Simulation summary

r²SCAN+U gives BiMnO3 [Cc] a largest atomic moment of 3.48 μB, a magnetisation of 0.75 T, a size of the spin polarisation at Fermi level of 100 % and a lead of parallel spins over the best other order of 60 meV per magnetic atom. In the lab, BiMnO3 (monoclinic perovskite, C2) shows an ordered moment of 3.2 μB (for Mn, 20 K, neutron powder diffraction). In the lab, BiMnO3 (perovskite) shows a saturation moment per atom of 0.72 μB. DFT (r2SCAN) gives Fe6Ge4Li3 [P6/mmm] a largest atomic moment of 2.44 μB, a magnetisation of 0.00 T, a size of the spin polarisation at Fermi level of 0.0 % and a lead of parallel spins over the best other order of -77.3 meV per magnetic atom. r²SCAN+rVV10 gives Br3C4Gd8 [R-3m] a largest atomic moment of 7.06 μB, a magnetisation of 0.00 T, a size of the spin polarisation at Fermi level of 0.0 % and a lead of parallel spins over the best other order of -19 meV per magnetic atom. DFT (r2SCAN) gives CrHfN2 [I41/amd] a largest atomic moment of 2.61 μB, a magnetisation of 0.79 T, a size of the spin polarisation at Fermi level of 20 % and a lead of parallel spins over the best other order of 67 meV per magnetic atom. r²SCAN+U+rVV10 gives CrMoI2Cl4 [Fdd2] a largest atomic moment of 2.86 μB, a magnetisation of 0.31 T and a lead of parallel spins over the best other order of 6.6 meV per magnetic atom. DFT (r2SCAN) gives Co5Si3Ta4 [C2/m] a largest atomic moment of 0.56 μB, a magnetisation of 0.00 T, a size of the spin polarisation at Fermi level of 0.0 % and a lead of parallel spins over the best other order of -2 meV per magnetic atom. r²SCAN+rVV10 gives FeH4NSe2 [C2/m] a largest atomic moment of 3.31 μB, a magnetisation of 0.00 T and a lead of parallel spins over the best other order of -503 meV per magnetic atom. DFT (PBEsol) predicts that Cu3Au-type InNi3 has a largest atomic moment of 0.25 μB, a magnetisation of 0.16 T, a size of the spin polarisation at Fermi level of 63 % and a lead of parallel spins over the best other order of 5 meV per magnetic atom. DFT (r2SCAN) predicts that MnNiO5Sr2 [P4/mmm] has a largest atomic moment of 2.39 μB and a magnetisation of 0.00 T. DFT (r2SCAN) predicts that Co5Fe4Ge3O16 [C2] has a largest atomic moment of 3.65 μB, a magnetisation of 1.08 T and a lead of parallel spins over the best other order of -30.8 meV per magnetic atom. r²SCAN+U predicts that As2CoO6Ti [P21/c] has a largest atomic moment of 2.65 μB, a magnetisation of 0.00 T and a lead of parallel spins over the best other order of -1 meV per magnetic atom. DFT (r2SCAN) predicts that Fe4O11Sr4 [I4/mmm] has a largest atomic moment of 3.68 μB, a magnetisation of 0.00 T and a lead of parallel spins over the best other order of -168 meV per magnetic atom. Measurements on Fe4O11Sr4 (Cmmm) find an ordered moment of 3.55 μB (for Fe, the largest, as the other Fe site stays paramagnetic).